Calculated properties

Ga2GeO5 (No. 2) by HSE06 => cell volume per atom 11 Å³ per atom
AgCuB2Se4 (P2221) by r2SCAN => cell volume per atom 18 Å³ per atom
Li3Nb7O19 (P63) by HSE06 => cell volume per atom 12 Å³ per atom
titanium niobium oxide (TiNb4O5) (No. 123) by PBEsol => cell volume per atom 12 Å³ per atom
titanium tantalum vanadium carbide (Ti2TaVC4) (No. 166), spin-paired calculation by r2SCAN => cell volume per atom 10 Å³ per atom
zinc platinum hafnium oxide (Zn2Pt2HfO8) (No. 58) by r2SCAN => cell volume per atom 11 Å³ per atom
scandium osmium chloride (Sc4OsCl4) (No. 15) by r²SCAN+rVV10 => cell volume per atom 22 Å³ per atom
KBaHfTaO6 (P4/nmm) by r2SCAN => cell volume per atom 14 Å³ per atom
ε-Cu3Sn (No. 59) by r2SCAN => cell volume per atom 14 Å³ per atom; vs expt.: volume = 14.05 Å³/atom (diffraction)
platinum copper germanide (Pt4Cu3Ge) (No. 139) by r2SCAN => cell volume per atom 14 Å³ per atom
lithium iodide (Li7I8) (No. 12) by r²SCAN+D4 => cell volume per atom 28 Å³ per atom
NaCoO2 (P63mc) by r²SCAN+U => cell volume per atom 9 Å³ per atom
C4H4BBr (No. 18) by r²SCAN+D4 => cell volume per atom 14 Å³ per atom
SrSnV2WO11 (No. 9) by r2SCAN => cell volume per atom 15 Å³ per atom
vanadium tungsten oxide (VW6O12) (No. 146) by r2SCAN => cell volume per atom 13 Å³ per atom
Ag2MgGeS4 (No. 7) by r2SCAN => cell volume per atom 22 Å³ per atom
Sc4Hf2TaWOs8 (No. 123) by r2SCAN => cell volume per atom 16 Å³ per atom
Cu2HgSiSe4 (No. 121) by r2SCAN => cell volume per atom 22 Å³ per atom
intermetallic Cs3AlBi2 (No. 12) by r²SCAN+rVV10 => cell volume per atom 47 Å³ per atom
intermetallic CoNi4Be8 (No. 166) by r2SCAN => cell volume per atom 8 Å³ per atom
lithium magnesium hafnium nitride (Li3MgHf12N16) (No. 229) by r2SCAN => cell volume per atom 11 Å³ per atom
half-Heusler ZrNiSn (F-43m) by r²SCAN+rVV10 => cell volume per atom 19 Å³ per atom; vs expt.: volume = 19.04 Å³/atom (diffraction)
strontium gold antimonide (Sr2AuSb) (No. 225) by r²SCAN+rVV10 => cell volume per atom 30 Å³ per atom
ZnSiCO (No. 160) by r2SCAN => cell volume per atom 11 Å³ per atom
HfIr3B (Pm-3m) by r2SCAN => cell volume per atom 14 Å³ per atom
chalcopyrite ZnGeP2 (I-42d) by r2SCAN => cell volume per atom 20 Å³ per atom; vs expt.: volume = 20.05 Å³/atom (diffraction)
intermetallic Au3Hg (No. 221) by PBEsol => cell volume per atom 18 Å³ per atom
TlCa2SbO6 (P21/c) by r²SCAN+rVV10 => cell volume per atom 13 Å³ per atom
copper chromium sulfide (CuCrS2) (No. 186) by r²SCAN+rVV10 => cell volume per atom 16 Å³ per atom; vs expt.: CuCrS2 (R3m): volume = 16.35 Å³/atom (diffraction)
Zr4N3 (I4/mmm) by r2SCAN => cell volume per atom 14 Å³ per atom
Au3AsS3 (P-3m1) by r²SCAN+rVV10 => cell volume per atom 27 Å³ per atom
LaAgOTe (No. 166) by r2SCAN => cell volume per atom 23 Å³ per atom